Calculated properties

When In2GaAl3Sb6 [P3m1] is calculated with r2SCAN, the vt (polycrystal) is 2.400 km/s and the Debye temperature from elastic constants is 252.4 K.
When rhombohedral PtZnSr3O6 [R-3c, rhombohedral] is calculated with MACE-MPA-0 (machine-learned potential), the volume is 14.1 Å^3/atom. Experimentally, it has a volume of 13.65 Å³/atom (293 K, diffraction).
We ran PBEsol on monoclinic Sn2Cu3Ni3 [Pm, monoclinic] and found that its density of states N(E) averaged over approximately EF ± 0.2 eV is 0.481 states/eV per atom.
When a 2D sheet of BiSbSe3 (in-plane strain: +2%, biaxial) is calculated with PBEsol, the E_strained − E_unstrained is 5.733 meV atom⁻¹ and the mean in-plane 2D stress (positive = tensile) is 1.666 N/m.
When orthorhombic NbSe2F [Amm2, orthorhombic] is calculated with SevenNet-l3i5 (machine-learned potential), the formation energy from the elements is -1.11 eV atom⁻¹.
When monoclinic Cr2Tb2EuO7 [C2/m, monoclinic] is calculated with PBE+U, the volume is 12.5 Å^3/atom.
When tetragonal TiSnSr2O6 [P4/mmm, tetragonal] is calculated with r2SCAN, the volume is 12.7 Å^3/atom.
When orthorhombic ZrHf2Se6 [Immm, orthorhombic] is calculated with PBE, the formation energy from the elements is -0.97 eV atom⁻¹.
We ran LDA on 4H-SiC [P63mc, hexagonal] (starting from the P63mc structure) and found that its theoretical band gap is 2.19 eV. Measurements on it find a band gap of 3.26 eV (4H, below 5 K).
We ran HSE06@PBE on trigonal GeBi3SbTe7 [P3m1, trigonal] (-2.25% (0001) biaxial strain) and found that its theoretical direct band gap is 0.723 eV.
When a sheet of BSb (+2% biaxial strain in its plane) is calculated with PBEsol, the electron affinity is 4.30 eV.
When tetragonal ZnAu2SiS4 [I-42m, tetragonal] is calculated with r2SCAN, the electron effective mass is 0.15 mₑ.
We ran MACE-MPA-0 (machine-learned potential) on willemite-II Si3N4 (+1.5% [001] uniaxial strain) and found that its volume is 9.8 Å^3/atom. Measurements on unstrained Si3N4 (P63/m) find a volume of 10.39 Å³/atom (150 K, diffraction).
When matlockite-type SrFCl [P4/nmm] is calculated with revPBE, the theoretical band gap is 6.07 eV.
We ran PET-OMat-S (machine-learned potential) on rock-salt MgO (-2.4% [111] uniaxial strain, lateral dimensions fixed) and found that its E_strained − E_unstrained is 5.940 meV atom⁻¹ and its uniaxial stress (+ tensile, − compressive) is -8.331 GPa.
We ran CHGNet 0.3.0 (machine-learned potential) on cubic Sn2Ir [Fm-3m, cubic] and found that its bulk modulus B is 111 GPa.